GW (G0W0@PBE) predicts that Sn3S5Se in P3m1 (-2.25% biaxial strain in the (0001) plane) has a calculated band gap of 1.27 eV.
In the lab, Na3PS4 (P-421c) at ambient pressure shows a volume of 21.44 Å³/atom (300 K, diffraction). GGA-PBEsol gives Na3PS4 in P-42_1c (at 1.5 GPa) an average volume per atom of 19.9 Å³ per atom.
r2SCAN+D3(BJ) gives Ga6Se2Te7 in C2/m an E_f of -0.29 eV per atom.
GGA-PBEsol gives LuAl3C3 in P6_3/mmc an E_f of -0.38 eV per atom.
GGA-PBEsol predicts that Au3CuSn4 in P-3m1 has a DOS within ~0.2 eV of E_F of 0.347 states/eV per atom.
LDA predicts that L12 Fe3Ge has an E_f of -0.10 eV per atom.
GGA-PBEsol predicts that cubic KNbO3 (+2.25% shear strain between [001] and [110]) has a strain energy of 1.896 meV/atom and a shear stress component of 2.127 GPa.
PBEsol+SOC gives a sheet of WS2 (on the lattice of WSe2) a calculated smallest direct gap of 1.064 eV.
GGA-PBEsol gives MnFeGe in P6_3/mmc (-0.5% biaxial strain in the (0001) plane) a net spin moment of 0.94 Bohr magnetons per atom.
GGA-PBE gives ordered NaTa0.5Nb0.5O3 in P4/m a conduction-band effective mass of 0.43 m₀.
GW (G0W0@PBE) predicts that Na2HCl in R-3m has a calculated smallest direct gap of 6.635 eV.
optB88-vdW gives TlGa3AlP5 in R3m a calculated band gap of 0.50 eV.